Computed values

r2SCAN predicts that La12OCl34 [Pm, #6] has a D_calc of 3.75 g/cm3, a signed distance to the hull of all other phases (positive above) of 31 meV per atom and a cohesive energy E_c of 4.81 eV/atom.

r2SCAN gives Dy4O5S [P2/m, #10] a D_calc of 8.05 g/cm3 and a signed distance to the hull of all other phases (positive above) of 76 meV per atom.

r2SCAN predicts that BiScTeO6 [P-31c] has a formation enthalpy of -1.96 eV/atom.

r2SCAN gives a (110) slab of iron monogermanide [P4/mmm, #123] a surface energy per unit area of 0.62 J/m2.

r2SCAN+rVV10 gives BaSrO2 [R-3m, #166] a magnetic moment per atom of 0.00 Bohr magnetons per atom.

r2SCAN+rVV10 predicts that Rb2CaZrO4 [Pbcm, #57] has a formation enthalpy of -2.86 eV/atom.

r2SCAN gives Fe2P-type Pt2Ge a formation enthalpy of -0.36 eV/atom.

r2SCAN predicts that Hf3Ti [P63/mmc, #194] has a volume per atom of 21.0 Å^3/atom.

r2SCAN predicts that ScSbO3 [P-31c, #163] has a high-frequency dielectric constant ε_∞ (r2SCAN) of 3.76.

r2SCAN+rVV10 predicts that the (10-1) surface of Ca4PrTb3Al4Te16 [P-1] (remark: 4f levels left out) has an E_vac − E_VBM of 5.27 eV.

r2SCAN+rVV10 predicts that a neutral Ag monovacancy in AgScTe2 [P3m1, #156] (silver-rich environment) has a formation energy of -0.19 eV.

r2SCAN gives zinc fluoroberyllate [P3121, #152] a volume per atom of 12.6 Å^3/atom.

PBEsol gives scandium monotelluride [P4/nmm, #129] a magnetic moment per atom of 0.00 Bohr magnetons per atom.

r2SCAN+rVV10 gives dicopper selenide [Pnnm, #58] a volume per atom of 16.4 Å^3/atom. As measured, Cu2Se (F-43m) has a volume of 16.60 Å³/atom (diffraction).

r2SCAN gives AgCu3Mo2Te8 [C2, #5] a volume per atom of 29.9 Å^3/atom.

r2SCAN predicts that sodium metatantalate [R-3c, #167] has a formation enthalpy of -2.90 eV/atom. In the lab, NaTaO3 (orthorhombic perovskite, Pnma) shows a formation enthalpy of -1378 kJ/mol (powder, 298 K, oxide melt solution calorimetry with thermochemical cycle).

r2SCAN predicts that iridium disulphide [Pnma, #62] has a D_calc of 8.43 g/cm3, a signed distance to the hull of all other phases (positive above) of -51 meV per atom and a cohesive energy E_c of 4.84 eV/atom. In the lab, it shows a density of 8.43 g/cm³ (orthorhombic) and a cohesive energy of 4.77 eV per atom.

r2SCANh predicts that Ga15HfSn7IrO40 [P1] has a formation enthalpy of -1.96 eV/atom.

HSE06 predicts that thorium ditelluride [Pnma, #62] has a calculated VBM–CBM gap of 0.53 eV.

r2SCAN predicts that a (102) slab of TaIrB [Pnma, #62] has a surface energy per unit area of 3.05 J/m2.

HSE06 gives PtSbAs [Pca21, #29] a calculated minimum direct band gap of 0.81 eV and a calculated SOC-corrected band gap of 0.38 eV.

r2SCAN+rVV10 predicts that the (001) surface of CaMgCl4 [I41/a] has an E_vac − E_VBM of 8.12 eV.

r2SCAN+U+rVV10 predicts that a (001) slab of cupric chromate [P-1, #2] has a surface energy per unit area of 0.24 J/m2.

r2SCAN predicts that Na8Ti8S31 [P1, #1] has a high-frequency dielectric constant ε_∞ (r2SCAN) of 6.35.